r2SCAN + spin-orbit coupling run on Ba3Hf2O7 [I4/mmm] finished: r2SCAN gap with the coupling = 4.15 eV
r2SCAN + spin-orbit coupling run on NaGaGeO4 [I-4] finished: r2SCAN gap with the coupling = 4.06 eV
r2SCAN + spin-orbit coupling run on KNa3Ag2Sb2 [Pm] finished: r2SCAN gap with the coupling = 0.89 eV
r2SCAN + spin-orbit coupling run on Ba2HfO4 [Pbam] finished: r2SCAN gap with the coupling = 3.45 eV
r2SCAN + spin-orbit coupling run on Ac(NO3)2Br [C2/c] finished: r2SCAN gap with the coupling = 3.26 eV
r2SCAN + spin-orbit coupling run on MgTe2F10 [Ibam] finished: r2SCAN gap with the coupling = 5.65 eV
r2SCAN + spin-orbit coupling run on RbTlCa2F6 [Fm-3m] finished: r2SCAN gap with the coupling = 5.39 eV
r2SCAN + spin-orbit coupling run on Be4H7F [Pmn21] finished: r2SCAN gap with the coupling = 6.42 eV
r2SCAN + spin-orbit coupling run on KAsBr3 [C2/m] finished: r2SCAN gap with the coupling = 2.61 eV
r2SCAN + spin-orbit coupling run on Cs2ZnS2 [Ibam] finished: r2SCAN gap with the coupling = 3.32 eV
r2SCAN + spin-orbit coupling run on Ba2CdUO6 [Fm-3m] finished: r2SCAN gap with the coupling = 1.70 eV
r2SCAN + spin-orbit coupling run on C6H6S5 [P21/c] finished: r2SCAN gap with the coupling = 2.23 eV
r2SCAN + spin-orbit coupling run on C19H15NOS2 [P21] finished: r2SCAN gap with the coupling = 3.27 eV
r2SCAN + spin-orbit coupling run on LiAgIn2S4 [I-42m] finished: r2SCAN gap with the coupling = 1.48 eV
r2SCAN + spin-orbit coupling run on AgSbTeO6 [P-31c] finished: r2SCAN gap with the coupling = 0.66 eV
r2SCAN + spin-orbit coupling run on K3InAs2 [Ibam] finished: r2SCAN gap with the coupling = 1.01 eV
r2SCAN + spin-orbit coupling run on C19H13BrOS [P-1] finished: r2SCAN gap with the coupling = 2.57 eV
r2SCAN + spin-orbit coupling run on Tl6MgI2Br6 [Fm-3m] finished: r2SCAN gap with the coupling = 2.23 eV
r2SCAN + spin-orbit coupling run on Tl2ZnGeSe4 [I-42m] finished: r2SCAN gap with the coupling = 0.54 eV
r2SCAN + spin-orbit coupling run on Ba2InGaS5 [Cmc21] finished: r2SCAN gap with the coupling = 2.02 eV
r2SCAN + spin-orbit coupling run on CsSbSe2 [P21/c] finished: r2SCAN gap with the coupling = 1.54 eV
r2SCAN + spin-orbit coupling run on Ra2InNbO6 [Fm-3m] finished: r2SCAN gap with the coupling = 4.00 eV
r2SCAN + spin-orbit coupling run on Ba2(C2HO4)2(C2O4)·2H2O [P21/c] finished: r2SCAN gap with the coupling = 3.25 eV
r2SCAN + spin-orbit coupling run on Ca3Si2As4 [P21/c] finished: r2SCAN gap with the coupling = 1.10 eV
r2SCAN + spin-orbit coupling run on C7H8N2O8 [P-1] finished: r2SCAN gap with the coupling = 2.82 eV
r2SCAN + spin-orbit coupling run on SrMg2N2 [P-3m1] finished: r2SCAN gap with the coupling = 2.41 eV
r2SCAN + spin-orbit coupling run on NbO2F [P212121] finished: r2SCAN gap with the coupling = 3.33 eV; vs lab value: NbO2F (alloy, Pm-3m): band gap = 3.2 eV
r2SCAN + spin-orbit coupling run on Ca2CuZn2P3 [P63/mmc] finished: r2SCAN gap with the coupling = 0.41 eV
r2SCAN + spin-orbit coupling run on C22H22N6O4 [P-1] finished: r2SCAN gap with the coupling = 2.81 eV
r2SCAN + spin-orbit coupling run on RbLiLa2Se4 [Cmcm] finished: r2SCAN gap with the coupling = 2.00 eV
r2SCAN + spin-orbit coupling run on Ra2CdO2Cl2 [C2/m] finished: r2SCAN gap with the coupling = 3.52 eV
r2SCAN + spin-orbit coupling run on Cd3(SeO3)2(SeO4) [P21] finished: r2SCAN gap with the coupling = 3.93 eV; vs lab value: band gap = 4.39 eV (298 K, UV-vis diffuse reflectance)